Sr₄SbBiO (space group #107), lattice fixed to that of Ba₄SbBiO
functional: DFT-PBEsol
lowest q = 0 optical phonon frequency ν_opt (minus sign if imaginary): 46.09 cm^-1

L12 AgCu₃ (space group #221), lattice fixed to that of PdCu₃
functional: DFT (LDA)
lowest q = 0 optical phonon frequency ν_opt (minus sign if imaginary): 147.8 cm^-1

BaSrPdMg (space group R3m)
functional: DFT-PBEsol
lowest q = 0 optical phonon frequency ν_opt (minus sign if imaginary): 57.41 cm^-1
basal-plane ρe-ph at 300 K: 42.65 μΩ·cm
phonon contribution to the c-axis resistivity at 300 K: 45.46 μΩ·cm
electron-phonon mass enhancement parameter λ: 0.249
electronic mean free path at T = 300 K: 8.711 nm

Ca₄PSbBr₂ (space group #10), lattice fixed to that of Ca₄PAsBr₂
functional: DFT-r2SCAN
⟨dNN⟩: 2.927 Å
Sb-site bond length averaged over the 6 nearest neighbours: 2.961 Å

tellurium (space group #152)
functional: DFT-PBEsol
remark: doubtful: it relaxed to a cell whose proportions differ from the given one's by over 8%
volume per atom: 32.1 Å3/atom
experiment: volume 33.77 Å³/atom (diffraction)

AgIn₂PS₂ (space group #119)
functional: PBEsol+D3(BJ)
volume per atom: 23.7 Å3/atom

argutite (germanium oxide)
functional: DFT-r2SCAN
unit cell dimension a: 4.414 Å
lattice parameter c: 2.878 Å
crystal density: 6.197 g/cm³
⟨dNN⟩: 1.881 Å
shortest O nearest-neighbour distance: 1.881 Å
distance from O to its farthest first-shell neighbor: 1.909 Å
experiment: a = 4.396 Å (298 K, X-ray powder diffraction), density 6.2777 g/cm³ (rutile, 298 K, X-ray density)

TiAg₂Al (space group #225)
functional: PET-OMAD-S (machine-learned potential)
formation enthalpy: -0.11 eV/atom

SrCdZnSi₂ (space group #119)
functional: SevenNet-l3i5 (machine-learned potential)
bulk modulus B: 52 GPa

K₃LuBrCl₅ (space group #1)
functional: DFT-r2SCAN
CBM effective mass: 0.47 mₑ

MgBeGe₂P₄ (space group #82), -3.6% biaxial strain parallel to (001), zero out-of-plane strain
functional: DFT-r2SCAN
lowest q = 0 optical phonon frequency ν_opt (minus sign if imaginary): 110.8 cm^-1
average ε∞: 9.185
long-wavelength index of refraction (isotropic average): 3.031

IrPtCu6 (space group P4/mmm)
functional: r2SCAN+SOC
N(E) within ~0.2 eV of EF: 0.631 states/eV per atom

YScC (space group #10), +1.6% axial strain in the [010] direction
functional: DFT-HSE06
computed band gap: 0.00 eV

BaCu₂Al (space group #166)
functional: DFT-PBEsol
lowest q = 0 optical phonon frequency ν_opt (minus sign if imaginary): 56.83 cm^-1

La₂Pt₃Si (space group #25)
functional: AM05
N(E) within ~0.2 eV of EF: 0.550 states/eV per atom

iodine bromide (space group #14)
functional: vdW-DF-cx
computed band gap: 1.08 eV

HfCo2Ga (space group Fm-3m)
functional: DFT-PBEsol
remark: without LO-TO splitting
ω_max(Γ): 218 cm^-1

Sr₂IrPtIn₄ (space group #38)
functional: r2SCAN+rVV10
formation enthalpy: -0.66 eV/atom

Ga₂AlPAs₂ (space group #156)
functional: DFT-HSE06
remark: doubtful: it includes the strain energy of another functional's geometry
formation enthalpy: -0.54 eV/atom

FeIn (space group #123)
functional: DFT (LDA)
net magnetic moment μ: 0.90 μB/atom

Ba₂Ca₂SbTe₂Cl (space group #139)
functional: r2SCAN+D4
remark: doubtful: it includes the strain energy of another functional's geometry
mixing enthalpy with respect to I4/mmm Ba₄SbTe₂Cl and I4/mmm Ca₄SbTe₂Cl: 54.73 meV/atom

Ge3Sb4 (space group Fd-3m)
functional: DFT-PBEsol
volume per atom: 27.9 Å3/atom

InCoCu₂Sn₈ (space group #139)
functional: DFT-PBEsol
lowest q = 0 optical phonon frequency ν_opt (minus sign if imaginary): 44.57 cm^-1

NaAsTe₂ (space group #160)
functional: PET-MAD-S 1.6+D3(BJ) (machine-learned potential)
bulk modulus B: 36 GPa